First-principles data

MoGeO2 (R-3m, no. 166) by r2SCAN → ⟨vF⟩ 6.541 10⁵ m/s
NaBi2TaO6 (R3, no. 146), biaxially strained by +3% in the (10-10) plane by PBEsol (remark: without LO-TO splitting) → ω_max(Γ) 705 cm⁻¹
B4N3P (Cm, no. 8), biaxially strained by -0.5% in the (001) plane by PBEsol → total energy per atom referenced to zero strain 0.834 meV per atom, direction-averaged in-plane stress σip (positive for tension) -3.567 GPa
Na2Ga2OSe3 (C2) by mTASK → effective mass of electrons 0.49 m₀
SrAg2GeS2Se2 (C2, no. 5) by r2SCAN → V/N 24.2 A^3/atom
SbTaO4 (Pnc2, no. 30) by HSE06+BSE → binding energy of the lowest zero-momentum exciton 0.450 eV, lowest dipole-allowed exciton energy 3.624 eV, index of refraction n at a wavelength of 589 nm accounting for electron-hole attraction 2.673 [measured: SbTaO4 (stibiotantalite, Pna21): refractive index = 2.457 (at 589 nm, greatest principal value)]
B2 ScZn by r2SCAN → V/N 18.5 A^3/atom [measured: volume = 18.80 Å³/atom (diffraction)]
AsSCl (P21/m, no. 11) by vdW-DF3-opt1 → enthalpy of formation -0.52 eV atom⁻¹